compound & space group & case & method & result & experimental value \\
\hline
Pb$_3$Se$_4$ & C2 & - & r2SCAN+rVV10 & magnetic moment 0.00 μB per atom & - \\
Al$_6$Ge & Amm2 & - & r²SCAN & volume 17.2 Å³ per atom & - \\
BaNi$_2$Al & P2$_1$/m & - & r²SCAN & volume 23.3 Å³ per atom & - \\
MnPo$_2$ & Pa$\bar{3}$ & - & r2SCAN+rVV10 & theoretical density 8.73 g/cm³; formation energy with respect to competing phases 28 meV atom⁻¹; cohesive energy 2.98 eV/atom; N(E$_F$) 0.12 per eV per atom & - \\
full-Heusler Co$_2$VSi & - & (2 1 1) face & r²SCAN & E$_{surf}$ 2.58 J m-2 & - \\
KNiAl$_2$(PO$_4$)$_3$·2H$_2$O & C2/c & - & PBEsol+DMFT at 600 K & proportion of states on the magnetic ions at that gap's poorer edge 61 % & - \\
Ti$_3$Nb$_2$Mn$_5$ & P$\bar{3}$m1 & - & r²SCAN & theoretical E$_{gap}$ 0.00 eV & - \\
TiV$_2$O$_4$ & Fd$\bar{3}$m & (2 1 0) face & r2SCAN+U & E$_{surf}$ 1.72 J m-2 & - \\
Na$_2$Be$_2$Ni$_7$ScAl$_{12}$O$_{36}$ & Pm & - & r²SCAN & E$_{form}$ -2.42 eV/atom & - \\
Bi & P-3m1 & - & r2SCAN+rVV10 & volume 38.2 Å³ per atom & Bi (R-3m): volume = 34.99 Å³/atom (4 K, diffraction) \\
Mn$_6$Si$_2$B & P$\bar{6}$2m & - & r²SCAN & largest atomic magnetic moment 3.04 μB; J$_s$ 1.91 T; spin polarization ratio at the Fermi energy (absolute value) 0.00 %; E(lowest non-FM order) − E(FM) 31 meV per magnetic atom & - \\
rutile ruthenium(IV) oxide & - & - & r²SCAN & E$_{form}$ -1.19 eV/atom & formation enthalpy = -306 kJ/mol (tetragonal, 298 K) \\